Mg3Zn2O5 (R-3m) / PET-OMAD-S (machine-learned potential) / volume: 9.5 Å³ per atom
SrS₂O₆ (R3) / MACE-MPA-0+D3(BJ) (machine-learned potential) / volume: 18.7 Å³ per atom
TaAgCu₄ (F4̄3m) / r2SCAN / volume: 13.2 Å³ per atom
LaCuS₂ (R3̄m) / PET-MAD-S 1.6 (machine-learned potential) / volume: 29.6 Å³ per atom [measured: LaCuS2 (P21/c): volume = 20.86 Å³/atom (diffraction)]
ordered Ge₀.₂₅Si₀.₇₅ (R3m) / LDA / volume: 20.5 Å³ per atom
Sr₃As₂ (P3̄m1) / vdW-DF3-opt2 / volume: 32.1 Å³ per atom
ordered Cd₀.₂₅Zn₀.₇₅O (P4̄m2), -1% uniaxial strain along [001] / r2SCAN / volume: 12.8 Å³ per atom
LaIrCu (P6̄m2) / BLYP / volume: 22.6 Å³ per atom
Pd₅AlGe (P4/mmm) / r2SCAN / volume: 15.3 Å³ per atom
SrAgPd2Ga (I-4m2) / PET-OMAD-S (machine-learned potential) / volume: 20.3 Å³ per atom
Ta2CrIr (P4/mmm), -3.6% biaxial strain in the (001) plane / LAK / volume: 15.5 Å³ per atom
ordered LiSn₀.₅Ge₀.₅SeS (Cm) / r2SCAN / volume: 23.2 Å³ per atom
Ta₃W₂Ti (P4/mmm) / PET-OMat-S (machine-learned potential) / volume: 17.3 Å³ per atom
SrLaI5 (C2/c) / AM05 / volume: 38.5 Å³ per atom
Zr₂MoMg (P4/mmm) / SCAN / volume: 20.5 Å³ per atom
Cu₂HgZrSe₂Te₂ (Fmm2), -1% biaxial strain in the (100) plane / PBEsol / volume: 26.1 Å³ per atom
ordered In₀.₄Ga₀.₂Al₀.₄As (I4̄m2) / PET-MAD-S 1.6 (machine-learned potential) / volume: 25.0 Å³ per atom
CS₂ (Cmce) / r²SCAN+D3(BJ) / volume: 25.7 Å³ per atom
KSrBiI6 (P312) / PBEsol / volume: 46.9 Å³ per atom
YPd₂P₂ (P4/mmm) / LDA / volume: 15.8 Å³ per atom
V₄PdZn (P4/mmm) / PET-OMat-S (machine-learned potential) / volume: 13.9 Å³ per atom
GaAsSiTe (P3m1) / r²SCAN+D3(BJ) / volume: 26.2 Å³ per atom
SrCAs₂ (R3̄m) / PBEsol / volume: 33.1 Å³ per atom
BaRh3B2 (P6/mmm) / r2SCAN / volume: 14.1 Å³ per atom
HfTiIn (P4/nmm) / r2SCAN / volume: 21.4 Å³ per atom
NaLiAgSb (F4̄3m) / PBEsol+D3(BJ) / volume: 18.2 Å³ per atom
MgZn2O3 (I-4m2), at 4 GPa / PBEsol / volume: 11.5 Å³ per atom
ZnGa₃N₄ (P4̄3m) / PBEsol / volume: 11.4 Å³ per atom
Si₂C₃ (I4̄m2), at 2.5 GPa / r2SCAN / volume: 9.3 Å³ per atom
ScAlN2 (R-3m), at 5 GPa / PBE0 / volume: 9.6 Å³ per atom
SbAsN₆ (R3) / HSE06 / volume: 11.6 Å³ per atom
In₄GeBi₂S (I4̄2m) / r2SCAN / volume: 33.0 Å³ per atom